Cr (Im-3m, no. 229)
functional: PW91
theoretical band gap: 0.00 eV
measured: band gap = 0 eV (a metal, no gap)

TiVC2 (P4/mmm), on the lattice of TiNbC2
functional: PBE
theoretical band gap: 0.00 eV